Computed values

Crystal	Space group	System	measured	Method	Remark	Result
HfVO4	R-3m	-	-	SevenNet-0 (machine-learned potential)	-	C44 128.3 GPa; Poisson's ratio ν_H in the Hill approximation 0.354; longitudinal sound velocity v_l (polycrystalline) 6.718 km s⁻¹; v_t (polycrystal) 3.189 km s⁻¹; Θ_D (elastic) 495.4 K
ReSSe	P-6m2, No. 187	-	-	PBE+D3(BJ)	-	formation enthalpy -0.23 eV/atom
SnO	-	two-dimensional (2D) nanosheet, +1.5% uniaxial strain along the shortest lattice vector	-	LDA (VWN)	-	m_e* 0.92 m0
InAl2P3	P3m1, No. 156	uniaxial strain ∥ [1-100]: +2%	-	LDA	-	E(ε) − E(0) 3.039 meV per atom; applied uniaxial stress (σ > 0 for tension) 2.242 GPa
SnGeAs2	I-42d, No. 122	-	-	PET-MAD-S 1.6 (machine-learned potential)	doubtful: it relaxed to a cell whose proportions differ from the given one's by over 8%	formation enthalpy 0.17 eV/atom
BaSO4	Cmcm, No. 63	-	BaSO4 (Pnma): volume = 14.45 Å³/atom (diffraction)	r²SCAN	-	cell volume per atom 16.9 Å3/atom
GeSi2N4	Cc, No. 9	biaxial ε_∥ = -2%, (001) plane	-	mBJ	-	calculated bandgap 4.50 eV
Sc3AuN	Pm-3m, No. 221	-	-	GGA-PBE	-	electronic density of states near the Fermi level (within about 0.2 eV) 1.290 states/eV per atom
GeSi2	Imm2	-	-	LAK	-	cell volume per atom 21.4 Å3/atom
InAlN2	Cm, No. 8	-	-	GGA-PBE	-	cell volume per atom 13.2 Å3/atom
ZrSnS2Se2	Pm	+2.4% biaxial strain in the (100) plane	-	HSE06	-	calculated bandgap 0.00 eV
AuAg3In	R3m, No. 160	biaxial ε_∥ = -1.5%, (0001) plane	-	r²SCAN	doubtful	electronic density of states near the Fermi level (within about 0.2 eV) 0.318 states/eV per atom; E(ε) − E(0) 3.044 meV per atom
Ag2ClI	R-3m, No. 166	-	-	LDA	doubtful: the gap is so narrow that the bands may be inverted	m_e* 0.18 m0
Pb3Ti2SnO9	Pm	-	-	GGA-PBE	-	cell volume per atom 14.6 Å3/atom
Hf2TiSiO8	I-4m2, No. 119	-	-	GGA-PBE	-	m_e* 1.70 m0
CdNiTiTe4	-	sheet, +0.5% biaxial strain in its plane	-	WC	-	electronic density of states near the Fermi level (within about 0.2 eV) 0.818 states/eV per atom; highest spin magnetic moment among all atomic sites 0.009 Bohr magnetons
anatase TiO2	-	uniaxial strain ∥ [110]: -2%	unstrained TiO2 (anatase, I41/amd): highest zone-centre phonon = 639 cm⁻¹ (powder, Raman)	GGA-PBE	without LO-TO splitting	maximum zone-center phonon frequency (no LO-TO splitting) 620 cm-1
AlB2N3	Imm2	+0.75% shear strain between [010] and [001]	-	GGA-PBE	doubtful	reciprocal of the direction-averaged inverse hole effective mass 0.756 m0
Bi2Te2S	-	sheet	-	GGA-PBEsol	-	reciprocal of the direction-averaged inverse hole effective mass 0.338 m0
MgCdZn2Te4	Cm, No. 8	biaxial ε_∥ = +1.5%, (001) plane	-	GGA-PBE	-	unit-cell parameter a 15.13 angstrom; lattice constant b 4.562 angstrom; c 7.743 angstrom; density 4.919 g cm⁻³; mean distance to the closest neighbouring atom 2.729 angstrom; minimum distance from Te to its nearest neighbors 2.686 angstrom
WMo2	P-3m1, No. 164	biaxial ε_∥ = +1%, (0001) plane	-	GGA-PBEsol	without LO-TO splitting	maximum zone-center phonon frequency (no LO-TO splitting) 233 cm-1
YNi3	Pm-3m, No. 221	-	-	GGA-PBEsol	-	lowest ω_opt(Γ) (< 0 if imaginary) 113.0 cm-1
Na2TaNbO6	C2, No. 5	-	-	GGA-PBE	-	density 4.937 g cm⁻³; mean distance to the closest neighbouring atom 2.052 angstrom; unit-cell parameter a 5.207 angstrom; lattice constant b 9.726 angstrom; c 5.638 angstrom; β angle of the conventional unit cell 101.6 °
ilmenite-type ZnSnO3	-	biaxial ε_∥ = +1%, (0001) plane	-	GGA-PBE	-	cell volume per atom 12.2 Å3/atom